| compound | space group | system | method | remark | result | experimental value |
|---|---|---|---|---|---|---|
| Ca2Zn7Al | P-4m2 | - | PBEsol+SOC | - | average DOS within approximately ±0.2 eV of the Fermi level 0.457 states/eV per atom | - |
| KSc2I6 | P-31m | - | LDA | - | average DOS within approximately ±0.2 eV of the Fermi level 1.242 states/eV per atom | - |
| Lu6TaO12 | R-3 | - | r2SCAN | - | average DOS within approximately ±0.4 eV of the Fermi level 0.469 states/eV per atom | - |
| TiTe2 (titanium(IV) telluride) | P63/mmc | - | HSE06+D3(BJ) | - | calculated energy gap 0.00 eV | TiTe2 (P-3m1): band gap = 0 eV (metallic, no gap) |
| SrLa2S2F4 | I4/mmm | - | SevenNet-0+D3(BJ) (machine-learned potential) | - | C44 40.94 GPa; Poisson's ratio (Voigt–Reuss–Hill average) 0.304; v_L (polycrystal) 5.134 km/s; shear sound speed (polycrystalline) 2.726 km/s; Debye temperature from elastic wave velocities 346.9 K | - |
| Pb2Sn2HgS5 | Cm | Cm order with 38% unlike pairs | r2SCAN | - | ρ_calc 6.505 g/cc; ⟨d_NN⟩ 2.647 Å; length of lattice vector a 34.15 Å; b 4.199 Å; unit-cell parameter c 7.325 Å; lattice angle β of the conventional cell 100.1 ° | - |
| Cu7Ag2 | P-31m | - | BEEF-vdW | - | V/N 13.8 Å³ per atom | - |
| ordered Si0.5Sn0.5 | P63mc | +1% biaxial strain parallel to (0001) | WC | - | V/N 27.8 Å³ per atom | - |
| rock-salt hafnium(III) nitride | - | +1.2% uniaxial deformation along [111] | WC | - | average DOS within approximately ±0.2 eV of the Fermi level 0.305 states/eV per atom; avg. Fermi velocity v_F 10.73 10⁵ m/s; E_strain 1.619 meV/atom; tension-positive uniaxial stress 3.813 GPa | - |
| Mn3Au4In | I4/mmm | - | PBEsol | not the ground state | V/N 16.5 Å³ per atom | - |
| Fe3Pd | Pmmn | - | HSE06 | - | net magnetization 2.41 μ_B/atom | - |
| LiSbS | P21/m | - | vdW-DF2 | without LO-TO splitting | highest optical phonon frequency at Γ 343 1/cm | - |